{"compound": "GaAlP2", "space_group": "P3m1", "system": "(0001) in-plane biaxial strain of -1%", "method": "PET-OMat-S+D3(BJ) (machine-learned potential)", "ΔE vs. the undeformed cell [meV per atom]": 2.469, "mean in-plane stress σ_∥ (positive = tensile) [GPa]": -2.013}
{"compound": "rock salt CaSe", "system": "+2.25% [001] uniaxial strain", "method": "GLLB-SC", "orientationally averaged effective hole mass (harmonic average) [m₀]": 0.483}
{"compound": "zinc-blende GaP", "space_group": "F-43m", "system": "-0.8% biaxial strain in the (001) plane", "method": "PBEsol", "κ_l,avg (300 K) [W/mK]": 110.8, "lattice thermal conductivity perpendicular to the c axis at room temperature [W/mK]": 109.9, "κ_L,c(300 K) [W/mK]": 112.8, "Tr(κ_L)/3 at room temperature with zero isotopic mass variance [W/mK]": 124.4, "experiment": "unstrained GaP (F-43m): thermal conductivity = 100 W/(m K) (300 K), thermal conductivity = 110 W/(m K) (300 K); unstrained GaP (zincblende, F-43m): thermal conductivity = 110 W/(m K) (298 K)"}
{"compound": "K4BeP2", "space_group": "R-3m", "method": "PBE0@PBE", "calculated direct gap E_g,dir [eV]": 2.612}
{"compound": "ZB GaAs", "system": "(001) in-plane biaxial strain of +1.2%", "method": "PBE", "ΔE vs. the undeformed cell [meV per atom]": 2.149, "mean in-plane stress σ_∥ (positive = tensile) [GPa]": 1.179}
{"compound": "BN", "space_group": "F-43m", "system": "(001) in-plane biaxial strain of +1%", "method": "PBEsol+D3(BJ)", "calculated direct gap E_g,dir [eV]": 8.648, "experiment": "BN (hexagonal (layered), P63/mmc): smallest direct gap = 6.42 eV (film, 300 K, photocurrent excitation spectroscopy)"}
{"compound": "AgInS2", "space_group": "R-3m", "system": "lattice fixed to that of NaInS2", "method": "HSE06", "calculated direct gap E_g,dir [eV]": 0.951, "experiment": "unstrained AgInS2 (I-42d): band gap = 1.87 eV (300 K)"}
{"compound": "B1 PbSe", "method": "PBEsol", "longitudinal wave velocity of the polycrystalline aggregate [km/s]": 3.337, "transverse acoustic velocity v_T in polycrystalline form [km/s]": 1.878, "Debye temperature Θ_D from the average sound velocity [K]": 203.7, "experiment": "longitudinal speed of sound = 3220 m/s (NaCl type), transverse speed of sound = 1750 m/s, or 1.75 km/s (300 K, ultrasonic pulse-echo), Debye temperature = 138 K (cubic, single crystal)"}
{"compound": "RhAl", "space_group": "R-3m", "method": "PET-OMAD-S (machine-learned potential)", "isotropic shear modulus μ (Hill approximation) [GPa]": 99.10, "VRH Young's modulus [GPa]": 253.3, "second-order elastic constant C11 [GPa]": 299.4, "second-order elastic constant C12 [GPa]": 135.8, "second-order elastic constant C44 [GPa]": 112.7, "highest Gamma-point phonon wavenumber of the calculated cell [cm^-1]": 313.7}
{"compound": "B1 LiCl", "method": "PBEsol", "atomic volume [Å3/atom]": 16, "experiment": "volume = 17.00 Å³/atom (diffraction)"}
{"compound": "AgCuAl2", "space_group": "P2/m", "method": "EAM (force field)", "remark": "doubtful: it relaxed to a cell whose proportions differ from the given one's by over 8%", "lowest optical phonon frequency at Γ (imaginary shown as negative) [cm^-1]": 91.65}
{"compound": "ScGaAlN3", "space_group": "P3m1", "method": "PBE", "orientationally averaged effective hole mass (harmonic average) [m₀]": 0.707}
{"compound": "AlB2N2P", "space_group": "I-4m2", "method": "AM05", "atomic volume [Å3/atom]": 9}
{"compound": "InAlP2", "space_group": "P-4m2", "system": "lattice fixed to that of GaAlP2", "method": "LDA", "calculated direct gap E_g,dir [eV]": 1.697, "experiment": "In0.5Al0.5P (zincblende random alloy, F-43m): smallest direct gap = 2.6 eV (film, low-temperature optical absorption)"}
{"compound": "Al", "space_group": "Fm-3m", "method": "PBEsol", "atomic volume [Å3/atom]": 16, "experiment": "volume = 16.41 Å³/atom (diffraction)"}
{"compound": "TiSi2C3", "space_group": "I-4m2", "method": "PBEsol", "atomic volume [Å3/atom]": 11}